Computed values

As measured, MgB2 (P6/mmm) has a resistivity of 10 μΩ cm (AlB2 type, 300 K, clean sample), a resistivity of 9.6 μΩ cm (polycrystal, 300 K) and an electron–phonon coupling constant of 0.89 (polycrystal, 87.7% dense, by McMillan's formula, McMillan formula with Tc = 39 K).
Task: estimate the PBEsol result for AlB2-type MgB2 (space group P6/mmm) (remark: doubtful).
Answer: ρph(300 K) in the ab plane 5.907 μΩ cm, 300 K lattice-scattering resistivity along c 5.588 μΩ cm and λe-ph 0.593

In the lab, CuPd (Pm-3m) shows a resistivity of 5.48 μΩ cm (polycrystal, 295 K, resistometry).
Task: estimate the r2SCAN result for CuPd (space group R-3m, No. 166).
Answer: ρph(300 K) in the ab plane 2.913 μΩ cm, 300 K lattice-scattering resistivity along c 2.817 μΩ cm, λe-ph 0.126 and conduction-electron mean free path at 300 K 34.65 nm